Calculated properties

With r2SCAN+U, at 300 K with vibrations, we obtain for orthorhombic manganese orthovanadate (space group Cmce) a V(300 K) from r2SCAN+U including phonons of 12.04 Å^3/atom. As measured, it has a volume of 11.96 Å³/atom (153 K, diffraction).

With r2SCAN+rVV10, we obtain for cubic Ba$_4$As$_3$ (space group I$\bar{4}$3d) a total magnetic moment per atom of 0.05 Bohr magnetons per atom.

Calculations on Ba2La3NdCu2O10 (space group Amm2) with r2SCAN+rVV10 (remark: without scattering by spins) yield a r2SCAN-BTE κ$_l$ ∥ a at room temperature of 3.76 W m-1 K-1, a κ$_L$ along b at room temperature (r2SCAN, phonon BTE) of 3.27 W m-1 K-1, a κ$_L$,c(300 K) from DFT (r2SCAN) + phonon BTE of 3.42 W m-1 K-1, a directionally averaged lattice thermal conductivity κ$_l$ at room temperature for a monoisotopic composition (Peierls–Boltzmann equation, r2SCAN) of 3.49 W m-1 K-1 and a largest eigenvalue of κ$_{lat}$ (r2SCAN, phonon BTE, T = 300 K) of 3.76 W m-1 K-1.

Calculations on RaB6 (space group Pm-3m) with Boltzmann equation in r2SCAN yield a relative coherence contribution to the lattice thermal conductivity at room temperature (BTE, r2SCAN) of 0.34 %, a max-to-min anisotropy ratio of the phonon thermal conductivity at room temperature from r²SCAN BTE calculations of 1.00, a r2SCAN BTE phonon thermal conductivity κ$_{ph}$ in the direction of poorest heat conduction at room temperature of 46.64 W m-1 K-1, a r2SCAN Boltzmann-equation mean phonon linewidth relative to frequency at room temperature of 0.33 % and an average κ$_L$ (r2SCAN, 300 K) of 46.6 W m-1 K-1.